Simulation summary

formula & symmetry & case & method & cell volume per atom [Å³ per atom] & experiment \\
\hline
Cr2O3 & Immm & spins parallel & r2SCAN meta-GGA & 10.3 & Cr2O3 (R-3c): volume 9.64 Å³/atom (diffraction) \\